Computed values

## PdP4 (C2/m, #12)
r2SCAN results
volume: 17.0 Å3/atom

## Mg3Ga (Pm-3m, #221)
PBE results
volume: 20.7 Å3/atom

## KBO2 (R-3c, #167)
r2SCAN+rVV10 results
volume: 13.8 Å3/atom
experiment: volume 14.37 Å³/atom (diffraction)

## Ca2MgPt3 (R-3m, #166)
r2SCAN results
volume: 19.1 Å3/atom

## Na2PtH5 (P4/mmm)
r2SCAN results
volume: 11.7 Å3/atom

## CaB6N6Cl2 (P3)
r2SCAN+rVV10 results
volume: 13.4 Å3/atom

## CsGeCl3 (R3m)
r2SCAN results
volume: 60.3 Å3/atom

## NdRe2Si2 (Imma, #74)
r2SCAN results
volume: 18.0 Å3/atom

## CsTaS3 (P6_3/mmc, #194)
r2SCAN results
volume: 28.3 Å3/atom

## NaSn(SO4)F (P-1, #2)
r2SCAN+rVV10 results
volume: 14.0 Å3/atom

## SrAu4Zn (Cmmm)
r2SCAN+rVV10 results
volume: 20.2 Å3/atom

## monoclinic AgO
HSE06 results
volume: 14.0 Å3/atom
experiment: volume 13.33 Å³/atom (diffraction)

## Li2CuGe2 (I4_1/amd, #141)
r2SCAN results
volume: 14.9 Å3/atom

## Sr3GaN3 (P6_3/m, #176)
HSE06 results
volume: 19.1 Å3/atom
experiment: volume 19.25 Å³/atom (235 K, diffraction)

## Mg3Ir4Ge (Im-3m)
r2SCAN results
volume: 14.2 Å3/atom

## LiNbPd6 (P4/mmm, #123)
r2SCAN results
volume: 14.9 Å3/atom